DFT results

Within DFT (PBE), tungsten trioxide (WO3) (Pm-3m) ([111] axis strained by +2.4%, remaining dimensions unchanged) (remark: without LO-TO splitting) is found to have a highest-frequency Γ mode without LO–TO splitting of 541 cm⁻¹.
Experiment gives CdS (F-43m) a volume of 24.81 Å³/atom (diffraction). Within DFT (PBEsol), zinc-blende cadmium sulfide is found to have a volume per atom of 24.8 A^3/atom.
Within r2SCAN+SOC, HfWN2 (P3m1) is found to have a computed Eg of 0.00 eV.
Within PET-OMat-S (machine-learned potential), Zr8Al4CN3 (P-3m1) is found to have a single-crystal elastic constant C44 of 90.26 GPa, a VRH Poisson's ratio of 0.230, a longitudinal sound velocity vl (polycrystalline) of 6.525 km s⁻¹, a transverse acoustic velocity vT in polycrystalline form of 3.865 km s⁻¹ and an elastic Debye temperature θD of 497.9 K.
Sr6SiGeO2 (Pmma) (+0.8% biaxial strain in the (001) plane) was studied in SevenNet-0 (machine-learned potential), where its total energy per atom referenced to zero strain equals 0.726 meV/atom and its average in-plane stress (tensile positive) equals 0.547 GPa.
the lanthanum scandium aluminum oxide La2ScAlO6 (I4/m) (+1.6% (001) biaxial strain) was studied in MACE-MPA-0 (machine-learned potential), where its total energy per atom referenced to zero strain equals 5.533 meV/atom and its average in-plane stress (tensile positive) equals 4.390 GPa.
the lithium manganese chloride Li6MnCl8 (Fm-3m) was studied in DFT (PBE), where its formation energy equals -1.70 eV per atom.
Within DFT (PBE), ordered InP0.5As0.5 (P-4m2) is found to have a density ρ of 4.972 g/cm3, an average nearest-neighbor distance of 2.616 Å, a unit-cell parameter a of 4.296 Å, a c of 6.071 Å and a closest interatomic contact involving indium of 2.601 Å.
ordered In0.5Ga0.5Sb (C222) (+1.5% shear, axes [010] and [100]) was studied in SevenNet-0 (machine-learned potential), where its total energy per atom referenced to zero strain equals -0.187 meV/atom and its τ equals 0.022 GPa.
Within PET-OMat-S (machine-learned potential), PbHf2SiO8 (Pm) is found to have a frequency of the lowest Γ-point optical mode (negative values denote imaginary frequencies) of -189.8 cm⁻¹.
Within DFT (PBEsol), Cu2HgSiSe4 (I-4) (at 4 GPa) is found to have a ΔV/V0 of -4.830 %.
Within DFT (PBEsol), YLuTa2O8 (P2) is found to have a total (electronic + ionic) dielectric constant of 17.1.